Computed values

In experiments on AgAlTe2 (I-42d), the band gap is 2.27 eV (300 K, room-temperature measurement quoted from Tell et al.). With r2SCAN-L, we obtain for AgAlTe2 (I-42d) a theoretical minimum vertical band gap of 1.537 eV.
With r2SCAN, we obtain for NpCuSbO (P4/nmm) a near-Fermi-level density of states (DOS, window half-width ≈ 0.2 eV) of 0.741 states/eV per atom, a spin polarisation near the Fermi level of 74.32 % and a largest local spin magnetic moment μ_spin of 3.483 μB.
With Stillinger-Weber (force field), we obtain for Zn5STe4 (Imm2) (remark: without LO-TO splitting) a highest phonon wavenumber at q = 0 (without LO–TO splitting) of 411 cm-1.
Calculations on TiCo4Ir (F-43m) with r2SCAN (remark: doubtful) yield a theoretical E_gap of 0.00 eV.